Computed values

With PET-MAD-S 1.6+D3(BJ) (machine-learned potential), we obtain for carbon dioxide [#167] a volume of 14.2 Å3/atom. In the lab, CO2 (Pa-3) shows a volume of 14.82 Å³/atom (150 K, diffraction).

Calculations on NbPt [P2/m] with BEEF-vdW yield a power reflection coefficient at 589 nm of 60.72 %, a n(589 nm) of 3.398, an extinction coefficient κ (λ = 589 nm) of 3.906, a n(193 nm) of 1.470 and an extinction coefficient κ (λ = 193 nm) of 2.448.

Calculations on HgAsP [#5] with LDA (remark: doubtful: it includes the strain energy of another functional's geometry) yield a formation energy from the elements of 0.09 eV/atom.

Calculations on SrAg4Zn [P-6m2] (+3% biaxial strain in the (0001) plane, other dimensions held) with SevenNet-0 (machine-learned potential) yield an E_strained − E_unstrained of 13.01 meV per atom and a direction-averaged in-plane stress σip (positive for tension) of 2.928 GPa.

With PET-OMat-S (machine-learned potential), we obtain for Cu2ZnSnSe2Te2 [P1] (P1 order with 50% unlike pairs) a bulk modulus of 48 GPa.

Calculations on Mg2Pt4AlGa3 [#42] with BEEF-vdW yield a theoretical Eg of 0.00 eV.

Calculations on TiNb2Pb [#131] with PET-OMat-S (machine-learned potential) yield a volume of 19.2 Å3/atom.

Calculations on Zr4BN3 [#221] (at 6 gigapascals) with LDA yield a theoretical Eg of 0.00 eV.

With LDA, we obtain for Ru2RhNi2Ga5 [#166] (-1% uniaxial deformation along [0001]) a volume of 12.5 Å3/atom.

Calculations on SrZrSbAsO8 [#8] with HSE06 (remark: doubtful) yield a harmonic mean of the directional hole effective masses of 2.826 m_e.

With r2SCAN, we obtain for K4CuAgSbBi [#8] (+1.5% uniaxial deformation along [001]) a largest Ag–ligand distance in the first coordination shell of 3.378 Å and a mean transverse normal strain of -0.409 %.

With PET-OMAD-S+D3(BJ) (machine-learned potential), we obtain for YAuO2 [#194] (-1.5% uniaxial deformation along [11-20]) an E_strained − E_unstrained of 1.798 meV per atom and a uniaxial stress (tension positive) of -2.366 GPa.

Calculations on Sc5In3 [#65] with r2SCAN (remark: doubtful: it relaxed to a cell whose proportions differ from the given one's by over 8%) yield a volume of 23.1 Å3/atom.

Calculations on Ti3Mo13 [#38] with PBEsol yield a theoretical Eg of 0.00 eV.

With HSE06+D3, we obtain for AgCN [R3m] (-0.5% biaxial strain in the (11-20) plane) a strain perpendicular to the (11-20) plane of 0.706 %.

With PET-MAD-S 1.6 (machine-learned potential), we obtain for Mg3Pd4Ga2 [#164] a formation energy from the elements of -0.65 eV/atom.

With SCAN, we obtain for Pb7Se3Te4 [R-3m] (+1.6% uniaxial strain along [0001]) a volume of 32.1 Å3/atom.

With r2SCAN, we obtain for Zr2MoC2 [#187] (with the lattice vectors of Ti2MoC2) an average DOS within approximately ±0.2 eV of the Fermi level of 0.272 states/eV per atom.

With PBEsol, we obtain for Co15AgSn4 [#123] a theoretical Eg of 0.00 eV.

Calculations on SrNa2S2 [#164] with PBEsol yield a Hill shear modulus of 23.57 GPa, a Hill-averaged Young's modulus of 58.93 GPa, a second-order elastic constant C11 of 70.80 GPa, a second-order elastic constant C12 of 25.26 GPa and a second-order elastic constant C13 of 25.61 GPa.

With PBEsol, we obtain for MgFePd6 [#65] an average DOS within approximately ±0.4 eV of the Fermi level of 0.896 states/eV per atom, a near-EF spin polarization of -22.35 %, a maximum spin magnetic moment on a single atom of 3.231 μB and an energy relative to the I4mm ordering of 0.299 meV per atom.

Calculations on LaPdInGa2 [#44] ((100) in-plane biaxial strain of +4.5%, no out-of-plane cell relaxation) with r2SCAN yield an average nearest-neighbor distance ⟨dNN⟩ of 2.728 Å, a shortest In–X distance (X in the first shell) of 2.718 Å and a largest In–ligand distance in the first coordination shell of 2.876 Å.

With r2SCAN, we obtain for Hf6CoSe2 [#189] (+1.6% uniaxial deformation along [1-100]) a unit-cell edge length a of 7.520 Å, a c lattice constant of 3.475 Å, a ρ of 12.69 g/cm^3, an average nearest-neighbor distance ⟨dNN⟩ of 2.699 Å, a shortest Co–X distance (X in the first shell) of 2.513 Å and a largest Co–ligand distance in the first coordination shell of 2.527 Å.

Calculations on SrPbF6 [R-3] (on the lattice of BaPbF6) with PBEsol yield a theoretical minimum direct band gap of 3.052 eV.